First-principles data

Crystal	Symmetry	Case	Theory	Remark	Result	experiment
SrPbHfTiO₆	I4̄	-1% (100) biaxial strain	GGA-PBEsol	-	E(ε) − E(0) 2.952 meV per atom; mean biaxial stress (tension positive) -3.537 GPa	-
TiTaAlC	P-3m1	+1.5% biaxial strain in the (0001) plane	r²SCAN	-	density of electronic states g(E) within roughly 0.2 eV on either side of the Fermi level 0.271 states/eV per atom	-
SiO2	P6222	-2% biaxial strain in the (11-20) plane	non-SCC DFTB (tight binding)	-	V/N 12.8 Å³/atom	unstrained SiO2 (P6222): volume 13.23 Å³/atom (diffraction)
brookite (TiO₂)	-	+0.8% (010) biaxial strain	GFN1-xTB (tight binding)	-	hole effective mass mh* harmonically averaged over directions 2.460 m0; E(ε) − E(0) 0.931 meV per atom; mean biaxial stress (tension positive) 1.927 GPa	unstrained TiO2 (anatase, I41/amd): hole mass 0.8 m_e (298 K)
β-Li₂SO₄	-	-2% uniaxial deformation along [010]	GGA-PBE	-	d_max from O to its first coordination shell 1.494 Å; mean lateral strain ε_lat 0.666 %	-
MgGaSe₂I	P2/m	-	GGA-PBEsol	without LO-TO splitting	highest phonon wavenumber at q = 0 (without LO–TO splitting) 292 cm-1	-
Cu₂InGaO₄	P3̄m1	-2.4% (0001) biaxial strain	MACE-MPA-0 (machine-learned potential)	without LO-TO splitting	highest phonon wavenumber at q = 0 (without LO–TO splitting) 662 cm-1	-
Mn₃Ni₃AsP₂	P6̄	-	SevenNet-0 (machine-learned potential)	-	V/N 11.9 Å³/atom	-
ZnSnSb₂	I4̄2d	-	HSE06	-	theoretical minimum direct band gap 0.586 eV	band gap 0.4 eV (chalcopyrite, 298 K)
NiZrF₆	Fm3̄m	-	MACE-MPA-0 (machine-learned potential)	-	isotropic aggregate VP 6.397 km s⁻¹; polycrystalline transverse sound velocity 3.415 km s⁻¹; θD from elastic constants 445.6 K	-
Mn₂TiMoO₇	Cm	-	PBE+U	-	magnetic moment 0.91 Bohr magnetons per atom	-
Be3CS	P3m1	-	GW (G₀W₀@PBE)	-	theoretical energy gap 2.13 eV	-
Bi₃Te₂Se	P3m1	-	GFN1-xTB (tight binding)	-	V/N 29.5 Å³/atom	-
Fe₃Si	Fm3̄m	-	LDA	-	magnetic moment 1.27 Bohr magnetons per atom	saturation moment per atom 1.27 μB (D0_3, 6.5 K, bulk, prepared at 800 C)
Ti3TaSi8	C222	-	GGA-PBEsol	-	formation enthalpy -0.65 eV atom⁻¹	-
AuCoAs	P6̄2m	5 GPa	SevenNet-0 (machine-learned potential)	-	V/N 15.0 Å³/atom	-
MoS₂	-	free-standing 2D crystal, both in-plane lattice constants changed by +0.8%	GFN1-xTB (tight binding)	-	E(ε) − E(0) 1.342 meV per atom; average in-plane stress (tensile positive) 0.850 N/m	-
antiperovskite Sc₃SnC	-	-	RPBE	-	ν_VRH 0.176; isotropic aggregate VP 6.581 km s⁻¹; polycrystalline transverse sound velocity 4.128 km s⁻¹; θD from elastic constants 505.7 K	-
InScO₃	C2/m	-	PET-OMAD-S (machine-learned potential)	-	V/N 12.6 Å³/atom	-
cubic CoZrF₆	Fm3̄m	-	GGA-PBE	-	magnetic moment 0.38 Bohr magnetons per atom	-
SnSi3C2Ge2	Pm	-1.6% biaxial strain in the (010) plane	r²SCAN	-	theoretical energy gap 0.00 eV	-
ScCu₂GaO₄	P3̄m1	-	SevenNet-l3i5 (machine-learned potential)	-	C44 24.87 GPa; ν_VRH 0.353; isotropic aggregate VP 6.322 km s⁻¹; polycrystalline transverse sound velocity 3.010 km s⁻¹; θD from elastic constants 438.1 K	-
TiSSe	-	sheet	PET-MAD-S 1.6 (machine-learned potential)	-	in-plane ⟨Y2D⟩ 64.16 N/m	-
Y₂ScAlN₄	P2/m	-	r²SCAN	without LO-TO splitting	highest phonon wavenumber at q = 0 (without LO–TO splitting) 656 cm-1	-